r2SCAN meta-GGA run on AuPtZn2 in Pmm2, #25 finished: volume = 14.9 Å³ per atom
r2SCAN+rVV10 run on AuCs5O2Pd in P4/mmm, #123 finished: volume = 35.7 Å³ per atom
r2SCAN+rVV10 run on CoCrSe4 in C2/m finished: volume = 19.1 Å³ per atom
r2SCAN meta-GGA run on BiNa4Pu3S8 in R-3m, #166 finished: volume = 23.9 Å³ per atom
r2SCAN+rVV10 run on C7H6AgF3N2O2 in P-1, #2 finished: volume = 10.2 Å³ per atom [lab value: volume = 10.90 Å³/atom (293 K, diffraction)]
r2SCAN meta-GGA run on Au6Ba2CuSn in C2/m, #12 finished: volume = 25.6 Å³ per atom
r2SCAN meta-GGA run on Ag3BaMg in P63/mmc, #194 finished: volume = 25.8 Å³ per atom
r2SCAN meta-GGA run on BiGa4Sn in F-43m, #216 finished: volume = 22.0 Å³ per atom
r2SCAN+U run on BiCs2O6Pu in Fm-3m, #225 finished: volume = 17.2 Å³ per atom
r2SCAN meta-GGA run on Ag2In3Mg3Ru in P-62m, #189 finished: volume = 19.5 Å³ per atom
r2SCAN+rVV10 run on FrGaSSe in P-1, #2 finished: volume = 32.8 Å³ per atom
r2SCAN+rVV10 run on C16H28N2O5 in P1, #1 finished: volume = 8.2 Å³ per atom